Janus SSeSn (P3m1, No. 156), 2D sheet, N = 3 layers; r2SCAN+D3(BJ) (remark: doubtful); ionization potential (IP): 5.99 eV
anatase (titanium(IV) oxide), neutral missing O atom (V_O), 30-site supercell; PBEsol; average outward breathing displacement of the defect's nearest neighbours: 0.239 Å; maximum change in position of a host atom: 0.280 Å
hexagonal lanthanum sesquioxide (P3̄m1, No. 164), neutral interstitial La (Laᵢ), +2% biaxial strain in the (0001) plane, 30-atom supercell; PBE; maximum change in position of a host atom: 0.323 Å
Si3CGe2 (Imm2), Ga substituting for Si (next to 2 C), under +1.6% of biaxial strain in the (001) plane (on the ordered crystal's own axes), 6.67% Ga; PBE (remark: doubtful: the cell isn't fully relaxed); N(E) within ~0.4 eV of EF: 0.085 states/eV per atom
InAlGa4N6 (Cm); PBEsol; mean separation ⟨d⟩ between gallium and its 4 closest neighbors: 1.956 Å; mean separation ⟨d⟩ between aluminum and its 4 closest neighbors: 1.928 Å
BiSbTe3, sheet; PBE; lattice parameter a: 4.368 Å; b-axis length: 7.575 Å; mean NN distance: 3.078 Å; vertical height h between the lowest and highest atoms: 7.493 Å; mean separation ⟨d⟩ between tellurium and its 3 closest neighbors: 3.101 Å
orthorhombic Li₂NbO₆Ta (Amm2, No. 38); PBEsol; lattice parameter a: 5.628 Å; b-axis length: 6.562 Å; c-axis length: 7.539 Å; density ρ: 4.577 g/cm³; mean NN distance: 1.897 Å; minimum distance between any two atoms: 1.776 Å
demicheleite-(I) (bismuth thioiodide); r2SCAN; volume per atom: 32.8 A^3/atom; vs measured: volume = 29.62 Å³/atom (diffraction)
monoclinic AlAs₂B₃Sb₂ (Pm, No. 6); r2SCAN; mixing energy relative to B₂SbAs and Al₂SbAs in the R3m structure: 198.8 meV atom⁻¹
PdNiSi2 (Pmn21), (010) surface, 10.7 Å film; LDA; WF: 4.95 eV
rhombohedral BiFeO₆SbSc (R3, No. 146); WC; net spin moment: 0.50 Bohr magnetons per atom
orthorhombic mercury(II) sulfate(100) (Pmn2₁, No. 31), film thickness 9.8 Å; PBE; ionization potential (IP): 7.57 eV
Ti8Si7Ge (C2/m), neutral Si vacancy (site 4 of 5), 32-atom cell; r2SCAN; N(E) within ~0.4 eV of EF: 0.603 states/eV per atom
orthorhombic nickel monosilicide (Pmmn, No. 59), Ge-on-Si substitution (Ge_Si), site fraction 1/16; r2SCAN; lattice parameter a: 2.973 Å; b-axis length: 3.288 Å; c-axis length: 4.675 Å; average bond length at the dopant site (6 nearest neighbors): 2.407 Å; volume change per atom: 0.965 %
hexagonal GaInO₃(101̄0), film thickness 5.8 Å; PBEsol; conduction band minimum below the vacuum level: 5.02 eV
tetragonal C₂SiSn (P4̄m2, No. 115), B-on-C substitution (B_C), site fraction 1/16; PBE; lattice parameter a: 3.330 Å; c-axis length: 4.809 Å; average bond length at the dopant site (4 nearest neighbors): 2.103 Å; volume change per atom: 1.166 %
tetragonal InLiO(110) (P4/mmm, No. 123), film thickness 10.7 Å; PW91 (remark: doubtful: it includes the strain energy of another functional's geometry); surface formation energy: 0.38 J m⁻²
TiMoS4 (P-6m2), Hf substituting for Ti, 1 in 4; r2SCAN+D3(BJ); lattice parameter a: 3.268 Å; c-axis length: 12.18 Å; average bond length at the dopant site (6 nearest neighbors): 2.484 Å; volume change per atom: 1.875 %
Ga3Al2Sb5 (Cm), neutral Sb vacancy (site 4 of 5), 30-atom cell, from the pure elements; PBE; E_form: 2.99 eV
hexagonal AsO₇SbSi (P6₃, No. 173); PBE (remark: doubtful: the cell and its end members may not have kept one structure); mixing energy relative to SiSb₂O₇ and SiAs₂O₇ in the P63/m structure: 14.58 meV atom⁻¹
trigonal dipalladium silicide (P31m, No. 157), neutral missing Si atom (V_Si) (site 2 of 2), 27-site supercell; LDA; N(E) within ~0.4 eV of EF: 0.350 states/eV per atom
cadmium(II) telluride, (110) surface slab, thickness of about 12 Å, with substitution of the outermost Te by S; PBE; conduction band minimum below the vacuum level: 4.61 eV
Cs2PdC2 (P-3m1), (11-20) surface, 11.5 Å film; HSE06; ionization potential (IP): 2.77 eV
monoclinic GeO₆Si₂ (C2, No. 5); MACE-MPA-0 (machine-learned potential); volume per atom: 13.6 A^3/atom